DFT results

HgAs2Br4 [P-1] was studied in r²SCAN+D4, where its cell volume per atom equals 31.4 Å³/atom. Within r²SCAN+rVV10, PbTl2SiTe4 [I-42m] is found to have a cell volume per atom of 33.1 Å³/atom. Within r2SCAN, PbO [P213] is found to have a cell volume per atom of 19.8 Å³/atom. Experimentally, PbO (P4/nmm) has a volume of 19.68 Å³/atom (77 K, diffraction). Within r²SCAN+D4, CdOHCl [P3m1] is found to have a cell volume per atom of 14.9 Å³/atom. In experiments on CdOHCl (P63mc), the volume is 14.87 Å³/atom (diffraction). Within vdW-DF3-opt2, NbHg2AgF6 [P-31m] is found to have a cell volume per atom of 16.2 Å³/atom. Within r2SCAN, Ni2PaBaP2 [P-3m1] is found to have a cell volume per atom of 19.3 Å³/atom. Within r2SCAN, Li2Sm2CuAs3 [P63mc] is found to have a cell volume per atom of 20.8 Å³/atom. NiLi2NCl [P4/mmm] was studied in r2SCAN, where its cell volume per atom equals 13.7 Å³/atom. SnZn2Se4 [I-4] was studied in r²SCAN+rVV10, where its cell volume per atom equals 25.1 Å³/atom. Rh3YC [Pm-3m] was studied in r2SCAN, where its cell volume per atom equals 14.3 Å³/atom. Within r²SCAN+rVV10, Y2AsI2 [P-3m1] is found to have a cell volume per atom of 31.6 Å³/atom. KBeAs [C2/m] was studied in HSE06, where its cell volume per atom equals 24.7 Å³/atom. Sc3NiC4 [Immm] was studied in r²SCAN+rVV10, where its cell volume per atom equals 11.0 Å³/atom. Within r²SCAN+rVV10, Ca4LiB3N6 [Im-3m] is found to have a cell volume per atom of 12.6 Å³/atom. In the lab, it shows a volume of 12.86 Å³/atom (diffraction). ZrInCuO4 [R3m] was studied in r2SCAN, where its cell volume per atom equals 14.7 Å³/atom. Within r²SCAN+rVV10, guanajuatite (Bi2Se3) is found to have a cell volume per atom of 28.4 Å³/atom. When it is measured, the volume is 28.11 Å³/atom (diffraction).